{"compound": "Nb2TiVO8", "space_group": "No. 8", "system": "-2.4% isotropic strain within the (001) plane", "method": "DFT (r2SCAN)", "calculated energy band gap [eV]": 0.00}
{"compound": "hexagonal-diamond Ge", "space_group": "P63/mmc", "measured": "Ge (Fd-3m): volume = 22.64 Å³/atom (298 K, diffraction)", "method": "DFT (PBE)", "cell volume per atom [Å³ per atom]": 24.1}